| compound | space group | experiment | theory | result |
|---|---|---|---|---|
| L21 Ni2MnIn | - | ordered moment = 0.2 μB (for Ni, 50 K, neutron powder diffraction), ordered moment = 3.7 μB (for Mn, 15 K, XMCD) | DFT-LDA | μ_spin(Ni) 0.33 Bohr magnetons; μ_spin(Mn) 3.23 Bohr magnetons |
| cubic Lu2O3 | - | shear modulus = 69.31 GPa (Mn2O3 type, polycrystal, 293 K, 96% dense, resonance), Young's modulus = 178 GPa (ceramic), Poisson's ratio = 0.287 (293 K) | vdW-DF-cx | orientation-averaged shear modulus G 70.4 GPa; polycrystalline Young's modulus E 185 GPa; aggregate Poisson's ratio 0.312; elastic tensor component C11 242 GPa; elastic tensor component C12 124 GPa; elastic tensor component C13 124 GPa |
| CsCuS6 | P-1, triclinic | - | MS2 | unit cell dimension a 7.349 Å; b-axis lattice constant 10.968 Å; c 11.235 Å; unit-cell parameter α 74.71 degrees; β 84.56 degrees; γ 78.03 degrees |
| orthorhombic SiP | Cmc21 | volume = 20.64 Å³/atom (293 K, diffraction) | HSE06+D3 | volume per atom 19.3 A^3/atom |
| spinel ZnCo2O4 | - | - | MS2 | volume per atom 9.4 A^3/atom |
| hcp Tl | - | a = 3.456, c = 5.53 Å (hcp, 291 K, X-ray diffraction) | MS2 | unit cell dimension a 3.459 Å; c 5.499 Å |
| Ta4AlC3 MAX phase | - | - | PBE+D3 | elastic tensor component C33 442 GPa; elastic tensor component C44 154 GPa; elastic tensor component C66 172 GPa |
| SrMgF4 | P2_1, monoclinic | volume = 13.31 Å³/atom (298 K, diffraction) | GGA-PBEsol | volume per atom 13.2 A^3/atom |